DFT results

| crystal | symmetry | system | lab value | functional | remark | result |
|---|---|---|---|---|---|---|
| HfTiMn4 | F-43m | - | - | PBEsol+SOC | - | mean density of states in a window of roughly ±0.2 eV centred on E$_{F}$ 1.130 states/eV per atom; max. atomic spin moment m$_{s}$ 0.682 μ_B; maximum absolute site-resolved orbital moment m$_{orb}$ 0.009 μ_B |
| CrWB$_{2}$ | Amm2 | - | - | PET-OMat-S (machine-learned potential) | without LO-TO splitting | highest Γ-point phonon frequency 741 cm^-1 |
| CoB | Pnma | +3% biaxial strain in the (010) plane | unstrained CoB (Pnma): volume 7.86 Å³/atom (diffraction) | hybrid DFT (HSE06) | - | average volume per atom 7.7 Å³ per atom |
| fct PtCo | - | - | net moment 1.2 μB/atom | DFT (r2SCAN) | - | net magnetization 1.21 Bohr magnetons per atom |
| NaLi2VO4 | I-42m | - | - | DFT (PBEsol) | without LO-TO splitting | highest Γ-point phonon frequency 824 cm^-1 |
| RhIrTi$_{2}$Sb$_{2}$ | P$\bar{4}$m2 | - | - | DFT (r2SCAN) | - | transverse sound velocity v$_{t}$ of the polycrystalline aggregate 2.701 km/s; elastic Debye temperature θ$_{D}$ 336.6 K |
| Ba$_{2}$PoTe | P4/mmm | - | - | r²SCAN+D4 | - | mean electronic dielectric constant ε$_{∞}$ 5.685; n$_{avg}$ (long-wavelength limit, mean over directions) 2.384 |
| Al$_{3}$In$_{2}$P$_{5}$ | Imm2 | - | - | PET-MAD-S 1.6 (machine-learned potential) | - | bulk modulus B 73 GPa |
| ScInAl2N4 | I-4 | - | - | DFT (r2SCAN) | - | G$_{Hill}$ 77.61 GPa; Young's modulus (Voigt–Reuss–Hill average) 202.7 GPa; c$_{11}$ 245.1 GPa; c$_{12}$ 141.8 GPa; c$_{13}$ 147.0 GPa |
| IrRu$_{2}$ | P6$_{3}$/mmc | - | - | vdW-DF-cx | - | average volume per atom 13.7 Å³ per atom |
| Na2TaBiO6 | R3 | -0.8% biaxial strain in the (0001) plane | - | rev-vdW-DF2 | - | computed direct gap E$_{g}$,dir 1.642 eV |
| Al$_{3}$CoSc$_{3}$Ge$_{2}$ | P$\bar{6}$2m | +1.5% (10$\bar{1}$0) biaxial strain | - | r²SCAN+rVV10 | - | computed VBM–CBM gap 0.00 eV |
| GeTe | P3m1 | - | - | DFT-LDA | - | mean density of states in a window of roughly ±0.2 eV centred on E$_{F}$ 0.181 states/eV per atom; mean carrier speed at the Fermi energy 7.106 10⁵ m/s |
| VZnCuO$_{4}$ | Cmcm | - | - | DFT (r2SCAN) | - | largest normal-mode wavenumber at the simulation cell's Brillouin-zone center 830.1 cm^-1 |
| GaRhTiMg | F$\bar{4}$3m | - | - | LAK | - | average volume per atom 15.4 Å³ per atom |
| PNS | P3$_{2}$ | - | - | DFT (PBEsol) | - | static ε$_{r}$ 11.2 |
| KHClI | Pm | - | - | MACE-MPA-0 (machine-learned potential) | - | average volume per atom 38.5 Å³ per atom |
| NaSnBr3 (sodium tin bromide) | Cmc21 | - | - | GLLB-SC | - | hole conductivity effective mass (directional harmonic mean) 1.405 m0 |
| SnSi$_{3}$CGe$_{3}$ | Pm | - | - | hybrid DFT (HSE06) | - | mean density of states in a window of roughly ±0.4 eV centred on E$_{F}$ 0.080 states/eV per atom |
| Ir$_{3}$ZrY$_{2}$ | P$\bar{3}$m1 | - | - | DFT (r2SCAN) | - | bulk resistivity × MFP, c direction 13.24 10⁻¹⁶ Ω m² |
| VRuZr$_{2}$N$_{4}$ | P3m1 | - | - | MACE-MPA-0 (machine-learned potential) | - | average volume per atom 11.5 Å³ per atom |
| Ca$_{4}$O$_{3}$ | P$\bar{4}$3m | - | - | BEEF-vdW | - | average volume per atom 22.0 Å³ per atom |
| Ca$_{3}$SeO$_{6}$ | R$\bar{3}$ | - | - | r²SCAN+rVV10 | - | heat of formation -2.42 eV/atom |
| GaP | P4$_{2}$/mnm | - | GaP (zincblende, F-43m): static permittivity 11.1 (298 K) | DFT (r2SCAN) | - | static ε$_{r}$ 10.8 |
| Al$_{2}$Se$_{5}$ | I4/m | same cell size and shape as In$_{2}$Se$_{5}$ | - | PBEsol+D3(BJ) | - | computed VBM–CBM gap 1.55 eV |
| Zn$_{2}$CdMgSe$_{4}$ | I$\bar{4}$2m | - | - | CAM-B3LYP | - | computed VBM–CBM gap 4.86 eV |
| Ta8Au | I4/mmm | - | - | hybrid DFT (HSE06) | - | average volume per atom 17.9 Å³ per atom |
| PdPt$_{5}$Ge$_{2}$Si | Amm2 | - | - | DFT-LDA | - | average volume per atom 14.7 Å³ per atom |
| Ca$_{3}$SeC$_{3}$ | Cmmm | +1% strain applied along the [010] axis | - | hybrid DFT (HSE06) | - | computed VBM–CBM gap 1.02 eV |
| Zn$_{2}$CoY$_{3}$ | P4/mmm | - | - | DFT (PBEsol) | - | lowest zone-centre optic mode frequency (negative when imaginary) 68.45 cm^-1 |
| CaNa$_{2}$GeCl$_{6}$ | R3 | -0.75% (0001) biaxial strain | - | DFT (r2SCAN) | - | average volume per atom 25.5 Å³ per atom |
| Cs2VI3F | Immm | - | - | LDA+U | - | max. atomic spin moment m$_{s}$ 2.702 μ_B |